First-principles data

MS2 gives hcp holmium (P63/mmc) (remark: 4f moments left out) a net magnetization of 0.00 μB per atom. In the lab, Ho (P63/mmc) shows a saturation moment per atom of 10.34 μB (low-temperature saturation magnetization).

vdW-DF2 gives gadolinium orthoaluminate perovskite a polycrystalline shear modulus G of 102 GPa, an E_iso of 256 GPa, a Poisson's ratio of a randomly oriented polycrystal of 0.252, an elastic constant C11 of 259 GPa, an elastic constant C12 of 115 GPa and an elastic constant C13 of 96.0 GPa. Measurements on it find a shear modulus of 120 GPa (perovskite, isotropic aggregate).

PBE, Reuss's bound, as under hydrostatic pressure predicts that magnesite (magnesium carbonate) (R-3c) has a compression modulus of 99 GPa. In experiments on it, the bulk modulus is 103 GPa (magnesite).

vdW-DF3-opt2 predicts that FeSi2 (iron disilicide) (Cmce) has a net magnetization of 0.00 μB per atom.

PBE+D3 predicts that CsCl-type LaAg (Pm-3m) has a compression modulus of 56 GPa. When LaAg (Pm-3m) is measured, the bulk modulus is 48.9 GPa (270 K, from measured elastic constants).

DFT (PBE) predicts that alpha-SnS (Pnma) (remark: of the electrons alone, at long wavelengths) has an optical index n of 3.64 and a birefringence δ of 0.204. When SnS (Pnma) is measured, the refractive index is 3.6 (single crystal, doped, infrared reflectivity).

revPBE gives Na2CdSnS4 (C2) a volume per atom of 28.8 Å3/atom.

vdW-DF3-opt2 predicts that LuNiC2 (Amm2) has a formation energy of -0.38 eV atom⁻¹.

G0W0@r²SCAN predicts that NaSb (P21/c) (using the r2SCAN-rVV10 relaxed structure) has a calculated lowest direct bandgap of 1.35 eV. As measured, it has a band gap of 0.82 eV.

B3LYP predicts that Ti2GeC MAX phase (P63/mmc) has a compression modulus of 154 GPa. In experiments on it, the bulk modulus is 211 GPa (MAX phase).

r²SCAN+D3 gives Cu2Sb-type dimanganese antimonide (remark: D3 may have made this false) a unit cell dimension a of 4.173 Å and a c-axis length of 6.558 Å. Measurements on it find a = 4.077, c = 6.545 Å (295 K, powder X-ray diffraction).

revTPSS predicts that pyrochlore-type lanthanum zirconium oxide has a calculated lowest direct bandgap of 4.00 eV.

rVV10 gives orthorhombic Ruddlesden–Popper La-4310 (Cmce) (remark: in its own antiferromagnetic order) a net magnetization of 0.00 μB per atom.

vdW-DF3-opt2 gives antifluorite dilithium selenide (Fm-3m) a formation energy of -1.30 eV atom⁻¹. In experiments on it, the formation enthalpy is -434.1 kJ/mol (298 K, average of two measurements, calorimetry).

HSE06 hybrid DFT gives tetragonal perovskite lead(II) titanate a formation energy of -2.39 eV atom⁻¹. Measurements on PbTiO3 (P4mm) find a formation enthalpy of -1198.7 kJ/mol, or -2.4847 eV/atom (macedonite, 298.15 K).

revPBE gives Cs2In2(Te4O10)(TeO3)2 (P-1) a unit cell dimension a of 5.942 Å, a lattice parameter b of 8.368 Å, a c-axis length of 11.612 Å, an α of 78.68 °, a lattice parameter β of 89.91 ° and a γ of 73.39 °.

r2SCAN meta-GGA predicts that FeTe2O5Br (P21/c) has a calculated lowest direct bandgap of 1.69 eV.

vdW-DF-cx gives spinel manganous ferrite a spin moment at the Mn site of 2.98 Bohr magnetons and a spin moment at the Fe site of 3.56 Bohr magnetons. When it is measured, the ordered moment is 4.6 μB (spinel, powder, for Mn, 4.2 K, mean over tetrahedral A site, about 81% Mn, rest Fe, neutron diffraction) and the ordered moment is 4.6 μB (spinel, powder, for Fe, 4.2 K, mean over octahedral B site, mostly Fe, some Mn, neutron diffraction).

r²SCAN0 predicts that TmAu2 (I4/mmm) has a formation energy of -0.97 eV atom⁻¹.

r2SCAN meta-GGA gives K2Mo3O10 (dipotassium trimolybdate) (C2/c) a calculated electronic band gap of 3.74 eV.

MACE-MPA-0 (a learned potential that was trained on PBE), at its own relaxed structure and not DFT's gives lawrencite (iron dichloride) (R-3m) a formation energy of -0.71 eV atom⁻¹. When it is measured, the formation enthalpy is -341.79 kJ/mol (298.15 K).

revPBE+D3 gives spinel trisilicon tetranitride a unit cell dimension a of 7.710 Å. Experiment gives it a = 7.8 Å (γ, powder, X-ray diffraction).

vdW-DF3-opt2 predicts that CoGa2O4 (cobalt gallate) (Imma) has a unit cell dimension a of 5.729 Å, a lattice parameter b of 5.979 Å and a c-axis length of 8.457 Å.

BLYP gives MgO (magnesium monoxide) (Fm-3m) a unit cell dimension a of 4.274 Å. Experiment gives it a = 4.212 Å (NaCl type, 298 K, fine powder, X-ray diffraction).

PET-OMAD, Reuss's bound at 300 K, on a structure that the potential relaxed and DFT didn't gives Re3B (Cmcm) a compression modulus of 350 GPa. In experiments on Re3B (Cmcm), the bulk modulus is 320 GPa (orthorhombic Re3B, synchrotron powder XRD in diamond anvil cell).

rVV10 gives fluorite terbium(IV) oxide (Fm-3m) (remark: for a trivalent lanthanide; 4f moments left out) a net magnetization of 0.33 μB per atom.

r²SCANh predicts that SmNbO4 (C2/c) has a static dielectric constant ε0 of 19.6. Measurements on it find a static permittivity of 17.3 (polycrystal, 95.6% dense, Hakki-Coleman microwave resonator).

rVV10 gives phenacite (beryllium orthosilicate) a formation energy of -2.92 eV atom⁻¹. In the lab, it shows a formation enthalpy of -2149.3 kJ/mol (298.15 K).

HSEsol predicts that LiFePO4 (Pnma) has a spin moment at the Fe site of 3.43 Bohr magnetons. In the lab, it shows an ordered moment of 3.93 μB (olivine, single crystal, for Fe, 10 K, single-crystal neutron diffraction).

DFT (PBE) gives β-yttrium(III) fluoride a volume per atom of 12.9 Å3/atom. As measured, it has a volume of 11.95 Å³/atom (diffraction).

B3LYP gives LiEuPSe4 (Ama2) (using the r2SCAN-rVV10 relaxed structure) a calculated lowest direct bandgap of 1.60 eV. Measurements on it find an optical gap of 2.0 eV (at an unstated temperature).

HSE06+D3 gives Na3Sn2ClF6 (R-3c) a calculated lowest direct bandgap of 4.37 eV.